DFT results

We ran PET-OMat-S (machine-learned potential) on Ag4 Ti3 (I4/mmm) and found that its elastic constant C44 is 73.76 GPa and its Poisson's ratio (Hill average) is 0.353. We ran r2SCAN meta-GGA on Cl3 Cs2 I1 Mg1 (Immm) and found that its density is 3.421 g/cm³, its mean distance to the nearest neighbour is 2.846 Å, its lattice constant a is 5.115 Å, its lattice constant b is 5.752 Å, its lattice constant c is 17.27 Å and its mean distance from Cl to its nearest neighbour is 2.532 Å. We ran r2SCAN meta-GGA on Cu2InAlS4 (I-42m) and found that its volume is 19.7 Å³ per atom. When fct CoPt is calculated with OFR2, the density of states within about 0.4 eV of the Fermi level is 1.018 states/eV per atom, the spin polarisation near the Fermi level is -56.17 % and the largest spin moment on one atom is 1.919 μB. Experimentally, it has an ordered moment of 1.7 μB (for Co, on a powder). We ran HSE06+D3(BJ) on S2 Ta1 (R3̄m) and found that its mean Fermi velocity is 6.811 10⁵ m/s. When Al1 Ga3 O10 Si2 (Pnn2) is calculated with r2SCAN meta-GGA, the hole mass (harmonic mean over directions) is 3.710 m_e, the highest zone-centre vibration of the computed cell is 1083 cm⁻¹ and the energy of mixing from Al2SiO5 and Ga2SiO5 in the Pnnm structure is 4.354 meV/atom. When F6 Ti1 Y1 (Fm3̄m) is calculated with r2SCAN meta-GGA, the volume is 17.7 Å³ per atom. When Mg2 Sn1 Te3 (Immm) is calculated with r2SCAN meta-GGA, the energy of formation is -0.71 eV per atom. We ran HSE06 hybrid DFT on Cu2 S2 Si1 Te1 (Imm2) (at 12 GPa) and found that its volume is 18.0 Å³ per atom. We ran r2SCAN meta-GGA on Nb1 O4 W1 (Cmmm) and found that its density of states within about 0.2 eV of the Fermi level is 0.484 states/eV per atom. When In1 N6 Sc4 Y1 (P3̄m1) is calculated with r2SCAN meta-GGA, the mean electron mass is 0.37 electron masses. We ran evGW0@r2SCAN on Ba2 Ca2 Ge1 Se8 Si1 (Pm) and found that its calculated smallest direct gap is 3.493 eV. We ran r2SCAN meta-GGA on Hf1 Ru3 Ta1 Ti1 (P3m1) (on the lattice of TiTaNbRu3) and found that its resistivity at 300 K is 21.6 μΩ cm. We ran rVV10 on SnBrI3 (P21) (at 1 GPa) and found that its lowest optical phonon at the zone centre (negative if imaginary) is 16.64 cm⁻¹. We ran PET-MAD-S 1.6 (machine-learned potential) on La3SbBiAs (C2/c) (at 1 GPa) and found that its volume is 33.0 Å³ per atom. We ran MACE-MPA-0 (machine-learned potential) on Al2 As5 B2 Ga1 (R3m) (remark: without LO-TO splitting) and found that its top optical phonon is 444 cm⁻¹.